Simulation summary

Q: What does r2SCAN+rVV10 give for ErOCl [R-3m]?
A: The mean atomic volume is 18.5 Å^3/atom.

Task: estimate the DFT (PBEsol) result for NbTe [Fm-3m].
Answer: mean atomic volume 22.4 Å^3/atom

Q: What does DFT (PBE) give for Pd5Ga3 [Cmmm]?
A: The mean atomic volume is 15.0 Å^3/atom.
In experiments on Pd5Ga3 (Pbam), the volume is 14.35 Å³/atom (diffraction).

Q: What does vdW-DF3-opt2 give for TaMoTe [P4/nmm]?
A: The mean atomic volume is 20.6 Å^3/atom.

Q: What does r2SCAN meta-GGA give for RbGaO2 [Cmce] (no spin)?
A: The mean atomic volume is 17.5 Å^3/atom.

Q: What does r2SCAN meta-GGA give for TiH [Fm-3m]?
A: The mean atomic volume is 9.1 Å^3/atom.

Q: What does r2SCAN meta-GGA give for Sr(OCN)2 [Fdd2]?
A: The mean atomic volume is 14.7 Å^3/atom.

Q: What does r2SCAN meta-GGA give for CaAuGa [Pnma]?
A: The mean atomic volume is 21.2 Å^3/atom.
Experiment gives it a volume of 21.31 Å³/atom (diffraction).

Q: What does r2SCAN meta-GGA give for α-alane (AlH3)?
A: The mean atomic volume is 8.3 Å^3/atom.
Experimentally, AlH3 (Pnnm) has a volume of 9.52 Å³/atom (293 K, diffraction).

Task: estimate the DFT (PBE) result for Pd2Sn [P63/mmc].
Answer: mean atomic volume 17.2 Å^3/atom

Q: What does r2SCAN meta-GGA give for L12 Fe3Pt [Pm-3m]?
A: The mean atomic volume is 13.1 Å^3/atom.
As measured, it has a volume of 12.97 Å³/atom (diffraction).

Q: What does r2SCAN meta-GGA give for MgPH [Ama2]?
A: The mean atomic volume is 17.6 Å^3/atom.

Q: What does r2SCAN+rVV10 give for Li4Ag2PbSi [R-3m]?
A: The mean atomic volume is 16.4 Å^3/atom.

Q: What does DFT (PBEsol) give for Pt4ZnGaSi [P4/mmm]?
A: The mean atomic volume is 14.7 Å^3/atom.

Task: estimate the r2SCAN+D4 result for LaOI [R-3m].
Answer: mean atomic volume 27.4 Å^3/atom
As measured, LaOI (P4/nmm) has a volume of 26.12 Å³/atom (diffraction).

Task: estimate the r2SCAN+rVV10 result for LiIn3Br6 [P21/c].
Answer: mean atomic volume 29.1 Å^3/atom